We ran DFT-PBEsol on rhombohedral Ge1 Pb2 Si1 (R3m, #160) and found that its theoretical density is 7.028 g/cc, its average nearest-neighbor distance ⟨dNN⟩ is 2.690 Å, its lattice parameter a is 4.417 Å, its c lattice constant is 21.61 Å and its average distance from the Pb site to its 4 nearest neighbors is 2.704 Å.

We ran DFT-PBEsol on tetragonal Ga1 Li1 O2 (P41212, #92) (remark: without LO-TO splitting) and found that its highest Γ-point phonon frequency is 725 cm⁻¹.

When trigonal Mg1 Ni2 O3 (P-3m1, #164) (biaxially strained by -2% in the (0001) plane) is calculated with rigid-ion Morse (force field) (remark: without LO-TO splitting), the highest Γ-point phonon frequency is 737 cm⁻¹.

When orthorhombic Hf1 O8 Ti2 Zr1 (Pmm2, #25) is calculated with GW (G0W0@PBEsol), the computed E_gap is 3.8 eV.

When tetragonal Cd1 Na4 Tl3 (P-4m2, #115) (biaxially strained by -2% in the (100) plane) is calculated with DFT-PBE, the D(E) averaged from about 0.2 eV below to about 0.2 eV above EF is 0.275 states/eV per atom, the strain energy is 3.069 meV per atom and the average of the two in-plane principal stresses (tension taken as positive) is -0.938 GPa.

When Ba2TiSnO6 (P4mm) (-1% biaxial strain in the (001) plane) is calculated with PET-OMAD-S (machine-learned potential), the average volume per atom is 13 Å^3/atom.

When orthorhombic Sb2 Te3 (Pnma, #62) (biaxially strained by +3% in the (100) plane) is calculated with PBE+D3(BJ), the computed E_gap is 0.5 eV. In the lab, unstrained Sb2 Te3 (rhombohedral tetradymite-type, R-3m) shows a band gap of 0.26 eV (4.2 K, tunnelling spectroscopy).

We ran rev-vdW-DF2 on Hf3MoS8 (P-3m1) (remark: doubtful: it includes the strain energy of another functional's geometry) and found that its formation energy per atom is -1.5 eV atom⁻¹.